Calculated properties

BiAuO3 in Pnma, #62 / r²SCAN / V/N: 14.7 Å³ per atom
KAgSe in P63/mmc, #194 / r2SCAN+rVV10 / V/N: 26.4 Å³ per atom [experiment: KAgSe (P4/nmm): volume = 25.84 Å³/atom (diffraction)]